formula & symmetry & functional & remark & formation energy [eV/atom] & lab value \\
\hline
Ga4PAs2Sb & Pm & PBE+D3(BJ) & doubtful: it includes the strain energy of another functional's geometry & -0.23 & - \\
LaTaN₂O & Fmmm, #69 & DFT (PBEsol) & - & -2.08 & - \\
Si₂CSn & Pmm2, #25 & optB86b-vdW & doubtful: it includes the strain energy of another functional's geometry & 0.44 & - \\
Y₃GaN₄ & P-43m, #215 & DFT (PBE) & - & -1.10 & - \\
Ta2Nb2WSi5 & R-3m & DFT (PBE) & - & 0.00 & - \\
NaNbO3 & Pm-3m & DFT (PBE) & doubtful: it includes the strain energy of another functional's geometry & -2.50 & NaNbO3 (orthorhombic perovskite, Pbcm): formation enthalpy -1299 kJ/mol (powder, 298 K, oxide melt solution calorimetry with thermochemical cycle) \\
NaAgCl₂ & P-3m1, #164 & DFT (LDA) & doubtful: it includes the strain energy of another functional's geometry & -1.34 & - \\
In₂GaP₃ & P3m1, #156 & r2SCAN+D4 & - & -0.38 & - \\